Computed values

With HSE06, we obtain for Ru2Si3 (Pbcn) a computed direct gap Eg^dir of 1.09 eV and a computed SOC-corrected band gap of 1.08 eV. In the lab, Ru2Si3 (Pbcn) shows a band gap of 0.7 eV (orthorhombic, resistivity vs temperature) and a band gap of 0.84 eV (single crystal, photothermal deflection spectroscopy). With r2SCAN+rVV10, against HSE06's band edges, we obtain for the point defect Si_S in MoS2 (molybdenum sulfide) (P6_3/mmc) (remark: relaxed again to a volume 9% larger than its try's) an EA − EV of 0.26 eV and a min(ET − EV, EC − ET) for the deepest defect level of 0.35 eV. Calculations on Magnéli phase Ti8O15 with r2SCAN yield a rigidity modulus of 99 GPa and a modulus of elasticity in tension of 255 GPa. Calculations on the (102) surface of Y2Se3 (Fddd) with r2SCAN yield a specific surface energy of 0.6 J/m2. Calculations on the (110) face of Pd6Si (palladium silicide) (Cmcm) with r2SCAN yield a work function of 4.7 eV. With HSEsol, we obtain for Cs8Sm8TiGe7Se32 (P1) (remark: 4f levels left out) a computed band gap of 2.6 eV. With r2SCAN+rVV10, we obtain for Sc2Te3 (Fddd) a D_calc of 5.29 g/cm^3, an energy relative to the most stable decomposition products of -51 meV/atom and an atomization energy per atom of 4.63 eV per atom. Measurements on Sc2Te3 (hexagonal) find a density of 5.29 g/cm³ (298 K). Measurements on Sc2Te3 (phase not stated) find a cohesive energy of 4.38 eV per atom (heats of formation). With r2SCAN, we obtain for Cs2PtAs2 (Cmcm) a bulk modulus B0 of 19 GPa. Calculations on ScMo7(P2O7)8 (P-1) with r2SCAN+U yield a computed direct gap Eg^dir of 1.00 eV. With r2SCAN+U, we obtain for CaTiMo(AsO4)3 (R3c) a D_calc of 3.78 g/cm^3 and an energy relative to the most stable decomposition products of 51 meV/atom. With the study of a defect in DD-RSH-CAM (with r2SCAN+rVV10's lattice and size correction), we obtain for S vacancy in NdSBr (P21/c) (remark: 4f levels left out) a DD-RSH-CAM depth of the defect's deepest level from the nearer band edge of 1.44 eV and a DD-RSH-CAM depth of the anion-vacancy donor level below the CBM of 0.88 eV. With r2SCAN+U, we obtain for FeZrF6 (P-1) a net spin moment of 0.0 Bohr magnetons per atom. Calculations on Ga16SbAs11P4 (I-42m) with r2SCANh yield a volume per atom of 22 Å³/atom. Calculations on In2Al4O9 (indium aluminum oxide) (P-3c1) with r2SCAN yield a formation energy from the elements of -2.7 eV per atom. Calculations on the (100) BeCdGe2As4 surface (I-4) with r2SCAN (remark: on (100), next to As and Be) yield an energy barrier for dissociating gaseous H2 on the surface (r²SCAN) of 0.882 eV, a r²SCAN co-adsorption energy of adjacent H2 fragments of 0.52 eV and an ETS for H2 dissociation in r2SCAN of 0.88 eV. With band alignment (HSE06, as a correction to r2SCAN+rVV10), we obtain for the (010) face of MgZn2Te3 (magnesium zinc telluride) (Cc) a HSE06 driving force for photocatalytic H₂ evolution at pH 7 of 0.73 eV, a band-edge overpotential for oxygen evolution χ(O₂) at pH 7 (HSE06) of 0.63 eV and a minimum HSE06 band-edge margin of the lowest-energy surface for straddling the water redox potentials at neutral pH of 0.63 eV.